Simulation summary

Sc3CAs [Cmcm], (100) surface, 3.5 Å film / DFT-PBEsol / calculated band gap 0.00 eV
Heusler AlCo2Nb / AM05 / density of states within about 0.4 eV of the Fermi level 0.641 states/eV per atom / spin polarisation near the Fermi level 1.92 % / largest spin moment on one atom 0.954 μB; vs experiment: ordered moment = 0.67 μB (for Co)
rutile TiO2 [P42/mnm] / DFT-r2SCAN / volume 10.5 Å³/atom; vs experiment: volume = 10.40 Å³/atom (diffraction)
(11-20)-oriented Y2SSeH2 surface [P-3m1], d_slab = 5.6 Å / HISS / calculated band gap 3.03 eV
ZrPdAg intermetallic [P63/mmc], neutral palladium antisite on the zirconium site, simulation box of 36 atoms / DFT-r2SCAN / density of states within about 0.4 eV of the Fermi level 0.657 states/eV per atom
CoIn2 intermetallic, thin film exposing the (101) face, t ≈ 8 Å, outermost Co atoms replaced with Fe / DFT-r2SCAN / spin polarisation near the Fermi level -37.78 % / largest spin moment on one atom 2.603 μB
MoReSe4 [Pmmn], sheet, 4 layers / r2SCAN+D3(BJ) / cleavage energy 0.49 J/m2
Sc2AsSe [P4/mmm], neutral selenium antisite on the scandium site (next to 4 As and 2 Se), supercell size: 32 atoms, reference: pure elements / DFT-r2SCAN / defect formation energy 5.81 eV
hafnium zirconium tantalum selenide HfZrTaSe6 [P3m1], bismuth dopant on a tantalum site, 1 out of 4 / r2SCAN+D3(BJ) / substitution energy 1.47 eV
PtTiSn2S4Te4 [Cm] / DFT-r2SCAN / density 5.782 g/cm³ / mean distance to the nearest neighbour 2.546 Å / lattice constant a 13.22 Å / lattice constant b 7.990 Å / lattice constant c 7.274 Å / β of the conventional cell 123.2 °
AgAl3As2Te2 [P-4m2], Se substituting for Te, 1 in 8 / PET-MAD-S 1.6 (machine-learned potential) / substitution energy -0.60 eV
Nb3Au [P4/mmm], (110) surface, 7.1 Å film / HISS / density of states within about 0.2 eV of the Fermi level 0.642 states/eV per atom